Calculated properties

* Ta3NbV2N6 [P321], -1.6% biaxial strain in the (0001) plane: DFT (PBE) volume 10.5 Å³/atom
* cubic MnRhNiSi [No. 216]: DFT (PBE) volume 12.7 Å³/atom
* cubic ordered Al₀.₂₅Ga₀.₇₅P [No. 215]: GW (G0W0@PBEsol) theoretical band gap 2.04 eV
* 4H-SnS₂: DFT-LDA energy of formation -0.54 eV/atom; vs experiment: SnS2 (P-3m1): formation enthalpy = -0.577 eV/atom (298 K)
* chalcopyrite-type ZnGeP₂: DFT (PBEsol) volume 19.7 Å³/atom; vs experiment: volume = 20.05 Å³/atom (diffraction)
* rhombohedral ordered Sn₀.₄₃₇₅Si₀.₅₆₂₅ [No. 160]: SevenNet-l3i5 (machine-learned potential) energy of formation 0.17 eV/atom
* cubic Cu₂Te [No. 225]: SevenNet-l3i5 (machine-learned potential) energy of formation 0.09 eV/atom; vs experiment: Cu2Te (phase not stated): formation enthalpy = -41.8 kJ/mol, or -0.144 eV/atom (298.15 K)
* alpha-Si3N4 [P31c], at 6 GPa: GFN1-xTB (tight binding) volume 11.1 Å³/atom; vs experiment: Si3N4 (P31c) at ambient pressure: volume = 10.49 Å³/atom (diffraction)
* CdZn2S2Se [P3m1]: mBJ theoretical band gap 2.15 eV
* tetragonal Mg₂ZnSSe₂ [No. 119]: MACE-MPA-0 (machine-learned potential) energy of formation -1.12 eV/atom
* TiSiO4 [P2]: rigid-ion Morse (force field) volume 15.5 Å³/atom
* tetragonal Ba₂GaSbO₆ [No. 123]: PET-OMAD-S (machine-learned potential) bulk modulus 136 GPa
* hexagonal CaMg₄Ta [No. 187]: DFT (PBE) density of states within about 0.4 eV of the Fermi level 0.841 states/eV per atom
* orthorhombic ordered PbSn₀.₅Ge₀.₅S₃ [No. 38]: DFT (PBE) (remark: doubtful) hole mass (harmonic mean over directions) 0.907 m_e
* hexagonal ZrNbN₂ [No. 187], +0.5% equibiaxial strain in (0001): DFT (PBE) theoretical band gap 0.00 eV
* Ti7Cu3Al4 [P4mm], -3% biaxial strain in the (001) plane: DFT (PBE) (remark: doubtful) largest spin moment on one atom 0.033 μB
* monoclinic NbS₂Cl₂ [No. 12], -1.6% axial strain in the [100] direction: r²SCAN+D3(BJ) lattice constant a 6.148 Å, lattice constant b 11.15 Å, lattice constant c 6.624 Å, density 3.559 g/cm³, mean distance to the nearest neighbour 2.318 Å, shortest distance from S to its first shell of neighbours 2.000 Å; vs experiment: NbS2Cl2 (C2/m): a = 6.278, b = 11.091, c = 6.693 Å (crystal structure determination, on the paper's own axes); unstrained NbS2Cl2 (monoclinic, C2/m): density = 3.45 g/cm³ (X-ray density)
* InMnO3 [P63/mmc], -0.8% biaxial strain in the (0001) plane: DFT-LDA (remark: not the ground state) net moment 0.76 μB/atom
* cubic Zr₃Ag [No. 221], -1.5% equibiaxial strain in (001): MACE-MPA-0 (machine-learned potential) volume 21.2 Å³/atom; vs experiment: unstrained Zr3Ag (P4/mmm): volume = 20.78 Å³/atom (diffraction)
* trigonal TiSSe [No. 156]: DFT-LDA density of states within about 0.4 eV of the Fermi level 0.298 states/eV per atom
* monoclinic Ge₆SSe₂Te₃ [No. 5], +1% equibiaxial strain in (001): HSE06@PBE (remark: doubtful: the step to a band edge, which was taken from another method's bands, may not hold here) theoretical band gap 0.57 eV
* rhombohedral TaVC₂ [No. 166]: DFT (PBE) density of states within about 0.2 eV of the Fermi level 0.389 states/eV per atom, mean Fermi velocity 5.084 10⁵ m/s
* hexagonal ScAuSi [No. 187], -1% equibiaxial strain in (0001): r2SCAN meta-GGA energy relative to the unstrained cell 3.691 meV/atom, mean in-plane stress, positive in tension -3.321 GPa
* C15 ScAl2 [Fd-3m]: PET-OMat-S (machine-learned potential) lowest optical phonon at the zone centre (negative if imaginary) 165.6 cm⁻¹
* orthorhombic AlB₂Sb₃ [No. 42]: rev-vdW-DF2 volume 25.1 Å³/atom
* trigonal BiBr₃ [No. 162]: PBE+D3(BJ) lowest optical phonon at the zone centre (negative if imaginary) 33.47 cm⁻¹, mean electronic relative permittivity 4.944, long-wavelength refractive index (mean over directions) 2.224, birefringence (extraordinary less ordinary index) -0.292
* orthorhombic ordered Sr₃Si₀.₅Ge₀.₅O [No. 51]: DFT (PBE) lattice constant a 10.17 Å, lattice constant b 7.165 Å, lattice constant c 7.204 Å, density 4.164 g/cm³, mean distance to the nearest neighbour 2.689 Å, shortest distance from Ge to its first shell of neighbours 3.165 Å
* orthorhombic Sc₅Co₂C₇ [No. 65]: DFT (PBE) volume 11.5 Å³/atom
* hexagonal SiO₂ [No. 182], external pressure of 4 GPa: non-SCC DFTB (tight binding) (remark: without LO-TO splitting) top optical phonon 1283 cm-1; vs experiment: SiO2 (P42/mnm) at ambient pressure: highest zone-centre phonon = 966.2 cm⁻¹ (Raman)
* GaP [R-3m], +2.4% biaxial strain in the (0001) plane: GFN1-xTB (tight binding) volume 24.4 Å³/atom; vs experiment: unstrained GaP (F-43m): volume = 20.24 Å³/atom (diffraction)
* BaSrHfTiO6 [F-43m], -2.4% biaxial strain in the (001) plane: DFT (PBEsol) mean in-plane stress, positive in tension -10.57 GPa
* delta-TiH₂ [No. 225], external pressure of 6 GPa: DFT-LDA theoretical band gap 0.00 eV; vs experiment: TiH2 (Fm-3m) at ambient pressure: band gap = 0 eV (metallic, no gap)